C6H10Cl6O2 (space group P21/c); r²SCAN+rVV10; volume: 12.7 Å³/atom; vs measured: volume 13.82 Å³/atom (200 K, diffraction)
YPdAl4Ge2 (space group R-3m); r2SCAN meta-GGA; volume: 19.4 Å³/atom
C8H4Cu3N7 (space group C2/c); r²SCAN+rVV10; volume: 10.8 Å³/atom; vs measured: volume 11.45 Å³/atom (298 K, diffraction)
Ag2CuNpO6 (space group C2/m); r2SCAN meta-GGA; volume: 13.2 Å³/atom
AuGdLa2Mg3Pt2 (space group Amm2); r2SCAN meta-GGA; volume: 23.3 Å³/atom
Co2In2PtSc5 (space group P4/mbm); r2SCAN meta-GGA; volume: 19.1 Å³/atom
CuScSeSnTe2 (space group Cmcm); r2SCAN meta-GGA; volume: 24.8 Å³/atom
Rb2PdF4 (space group P4/mmm); r2SCAN meta-GGA; volume: 20.9 Å³/atom
KPRh (space group P4/nmm); r²SCAN+rVV10; volume: 26.5 Å³/atom
BeNbPt2 (space group P4/mmm); r2SCAN meta-GGA; volume: 13.7 Å³/atom
AuBaMg (space group P-62m); r2SCAN meta-GGA; volume: 29.6 Å³/atom
AgAuBaGa2 (space group Imm2); r2SCAN meta-GGA; volume: 23.2 Å³/atom